| Formula | Space group | Theory | Remark | Result | measured |
|---|---|---|---|---|---|
| C5H7Br3N2 | P21/c | DFT-HSE06 | - | calculated smallest direct gap 5.15 eV; bandgap calculated with spin–orbit coupling (SOC) 5.10 eV | - |
| BaZn(TeO3)Cl2 | Pnma | DFT-HSE06 | - | calculated smallest direct gap 5.19 eV; bandgap calculated with spin–orbit coupling (SOC) 5.13 eV; calculated smallest same-k valence-to-conduction gap with SOC 5.14 eV | BaZn(TeO3)Cl2 (orthorhombic): optical gap 4.48 eV |
| Cd2ZrF8·6H2O | C2/c | DFT-HSE06 | - | calculated smallest direct gap 6.75 eV; bandgap calculated with spin–orbit coupling (SOC) 6.70 eV | - |
| RbGa3 | I-4m2 | DFT-HSE06 | - | calculated smallest direct gap 0.78 eV; bandgap calculated with spin–orbit coupling (SOC) 0.57 eV | - |
| SrBi3O4Cl3 | I4mm | DFT-HSE06 | - | calculated smallest direct gap 2.20 eV; bandgap calculated with spin–orbit coupling (SOC) 1.55 eV; calculated smallest same-k valence-to-conduction gap with SOC 1.95 eV | - |
| GeSiO4 | P3_121 | GW (G₀W₀@r²SCAN) | - | calculated smallest direct gap 8.29 eV; VBM quasiparticle weight Z 0.81; spectral weight of the quasiparticle peak at the CBM 0.86; bandgap calculated with spin–orbit coupling (SOC) 8.19 eV; calculated smallest same-k valence-to-conduction gap with SOC 8.29 eV | - |
| CsNiPu2S4 | Cmcm | DFT-HSE06 | - | calculated smallest direct gap 0.61 eV | - |
| Li2TlAlSe4 | I-4 | DFT-HSE06 | - | calculated smallest direct gap 2.44 eV; bandgap calculated with spin–orbit coupling (SOC) 2.30 eV; calculated smallest same-k valence-to-conduction gap with SOC 2.30 eV | - |
| C28H28CoN2O12 | P-1 | DFT-HSE06 | - | calculated smallest direct gap 3.25 eV | - |
| NaLiSiAs2 | C2/m | DFT-HSE06 | - | calculated smallest direct gap 0.77 eV; bandgap calculated with spin–orbit coupling (SOC) 0.60 eV | - |
| KTl3(SeO3)2 | C2/m | DFT-HSE06 | - | calculated smallest direct gap 3.74 eV; bandgap calculated with spin–orbit coupling (SOC) 3.47 eV; calculated smallest same-k valence-to-conduction gap with SOC 3.56 eV | - |
| AuO(OH) | P-1 | DFT-HSE06 | - | calculated smallest direct gap 2.76 eV; bandgap calculated with spin–orbit coupling (SOC) 2.41 eV; calculated smallest same-k valence-to-conduction gap with SOC 2.80 eV | - |
| C6H4CuN4O2 | P2_1/c | DFT-HSE06 | - | calculated smallest direct gap 3.24 eV | - |
| FeTi(PO4)2 | P1 | r²SCAN+U | - | calculated smallest direct gap 0.52 eV | - |
| CsCoNp2S4 | Cmcm | DFT-HSE06 | - | calculated smallest direct gap 0.42 eV | - |
| Ag3Cu3P2S8 | P1 | DFT-HSE06 | - | calculated smallest direct gap 2.50 eV; bandgap calculated with spin–orbit coupling (SOC) 2.34 eV | Ag1.5Cu1.5PS4 (alloy, Pmn21): band gap 2.37 eV (diffuse reflectance) |
| Ba3NF3 | P21/m | DFT-r2SCAN | - | calculated smallest direct gap 1.91 eV | - |
| CsMnSe2 | Immm | DFT-HSE06 | - | calculated smallest direct gap 0.57 eV | - |
| C8H8HoNO9 | P-1 | DFT-HSE06 | 4f levels left out | calculated smallest direct gap 3.85 eV | - |
| CsIBr4 | C2/c | DFT-HSE06 | - | calculated smallest direct gap 2.91 eV; bandgap calculated with spin–orbit coupling (SOC) 2.76 eV; calculated smallest same-k valence-to-conduction gap with SOC 2.76 eV | - |
| Ba2LaFeO6 | Fm-3m | r²SCAN+U | - | calculated smallest direct gap 1.58 eV | - |
| Ca2MnRuO6 | P2_1/m | DFT-HSE06 | - | calculated smallest direct gap 1.05 eV | - |
| LaMg3P3 | P6_3/mmc | DFT-HSE06 | - | calculated smallest direct gap 1.93 eV; bandgap calculated with spin–orbit coupling (SOC) 1.42 eV | - |
| CH4EuNaO7P2 | P2_1/c | DFT-HSE06 | - | calculated smallest direct gap 3.20 eV | - |